DFT results

formula & space group & case & theory & remark & result & experimental value \\
\hline
InCuCo2 & #123 & - & SCAN & doubtful & average electron speed at the Fermi level 4.910 10⁵ m/s & - \\
AlLuZnSe4 & #82 & under 4 GPa pressure & hybrid DFT (HSE06) & - & theoretical band-gap energy 2.6 eV & - \\
Ni5PtFe4 & #12 & - & DFT-PBEsol & - & lattice parameter a 12.87 Å; lattice constant b 3.532 Å; c 5.050 Å; crystal density 10.49 g/cm^3; mean nearest-neighbour distance 2.455 Å; β angle of the conventional unit cell 101.0 ° & - \\
In5CdLa & #123 & - & hybrid DFT (HSE06) & - & wavenumber of the lowest-lying optical phonon at the Brillouin zone centre (negative if imaginary) 35.91 cm-1 & - \\
Cu2Pd4YSi & #166 & (0001) plane strained biaxially by -1.5% & v2-sregTM & - & N(E) within ~0.2 eV of EF 0.464 states/eV per atom & - \\
ScPt5Sb & P4/mmm & - & hybrid DFT (HSE06) & - & average volume per atom 17 Å³ per atom & - \\
PdRuMn6 & #200 & at the lattice parameters of V6RuPd & r2SCAN+rVV10 & doubtful & magnetic moment 2.6 Bohr magnetons per atom & - \\
Mn5Pt & Cmmm & - & hybrid DFT (HSE06) & - & magnetic moment 0.0 Bohr magnetons per atom & - \\
Al2Pt5U & #139 & - & DFT-PBEsol & - & average volume per atom 16 Å³ per atom & - \\
B3Sb2As & #156 & - & DFT (LDA) & - & average electron effective mass 0.31 m_e & - \\
SnCa2O4 & #55 & (100) plane strained biaxially by +2% & hybrid DFT (HSE06) & - & average volume per atom 13 Å³ per atom & unstrained SnCa2O4 (Pbam): volume = 13.02 Å³/atom (diffraction) \\
BaHSeI & P63mc & - & DFT (r2SCAN) & - & elastic constant C13 11.14 GPa; elastic constant C33 21.84 GPa; elastic constant C44 8.69 GPa; isotropic Poisson ratio (VRH) 0.351; isotropic aggregate VP 2.461 km s⁻¹; vt (polycrystal) 1.178 km s⁻¹ & - \\
In2K3Br5 & #139 & (100) plane strained biaxially by -1.2% & DFT (r2SCAN) & - & average electron effective mass 0.36 m_e & - \\
BaPd2O4 & P21/m & - & DFT (r2SCAN) & - & theoretical band-gap energy 0.8 eV & - \\
Ti6C & #162 & - & hybrid DFT (HSE06) & - & N(E) within ~0.2 eV of EF 0.306 states/eV per atom & - \\
Hg2Zn2SSe3 & #113 & - & DFT (r2SCAN) & doubtful: two programs disagree under PBEsol & refractive index at 589 nm 2.950 & - \\
NiSrSO6 & #149 & - & DFT (r2SCAN) & - & directionally averaged hole effective mass (harmonic mean) 2.553 m_e; GH 66.80 GPa; E_VRH 171.4 GPa; elastic constant C11 284.9 GPa; elastic constant C12 104.9 GPa & - \\
CuSr2F8 & #12 & - & PBEsol+U & - & theoretical band-gap energy 0.0 eV & - \\
VMnKF6 & #149 & (0001) plane strained biaxially by -3% & hybrid DFT (HSE06) & - & εzz (z normal to the (0001) plane) 3.855 % & - \\
Al2MnV & #123 & +3% biaxial strain in (001), no Poisson relaxation & hybrid DFT (HSE06) & - & magnetic moment 1.0 Bohr magnetons per atom & - \\
Sr12Si3GeO4 & #6 & [001] axis strained by +3%, remaining dimensions unchanged & DFT-PBEsol & - & theoretical band-gap energy 0.4 eV & - \\
Ba2IrRhBi2F2 & P-4m2 & - & PET-MAD-S 1.6 (machine-learned potential) & - & formation energy per atom -1.8 eV/atom & - \\
Cd2PbSe2Te & P3m1 & - & DFT (r2SCAN) & - & E_onset (α = 10 μm⁻¹) 1.948 eV; reflectivity at 589 nm 29.43 %; refractive index at 589 nm 3.216; imaginary part of the refractive index at 589 nm 0.673; refractive index at 193 nm 1.635; imaginary part of the refractive index at 193 nm 1.490 & - \\
Pt2Zr2Se5Te3 & #6 & [100] axis strained by +1.6%, remaining dimensions unchanged & OFR2 & - & N(E) within ~0.4 eV of EF 0.253 states/eV per atom & - \\
ZnAgGd2 & #123 & (001) plane strained biaxially by +1% & DFT-PBEsol & - & magnetic moment 3.7 Bohr magnetons per atom & - \\
CBr3F & Pnma & at 3 GPa & r2SCAN+D3(BJ) & - & longest F–neighbour distance in the first coordination sphere 1.340 Å; relative volume variation -16.45 % & - \\
Cd3Hg2S4Se & #119 & - & MACE-MPA-0 (machine-learned potential) & without LO-TO splitting & highest-frequency Γ mode without LO–TO splitting 252 cm-1 & - \\
CrSb2 & #34 & under uniaxial strain of +2% in the [100] direction & r2SCAN+rVV10 & - & magnetic moment 0.0 Bohr magnetons per atom & unstrained CrSb2 (I4/mcm): saturation moment per atom = 0.4 μB (saturation moment) \\
Rb3TeO3F3 & #146 & - & HSE06+BSE & - & exciton binding energy (lowest direct state) 2.725 eV; lowest dipole-allowed exciton energy 2.854 eV & - \\
AgC4N3 & Ima2 & +1.6% biaxial strain in the (010) plane & r2SCAN+D3(BJ) & doubtful & directionally averaged hole effective mass (harmonic mean) 2.819 m_e & - \\
AlIn5YN7 & #160 & (0001) plane strained biaxially by -1% & GW (G0W0@PBEsol) & - & theoretical band-gap energy 1.3 eV & - \\
VWS2Se2 & #156 & - & LAK & doubtful: it includes the strain energy of another functional's geometry & formation energy per atom -0.6 eV/atom & - \\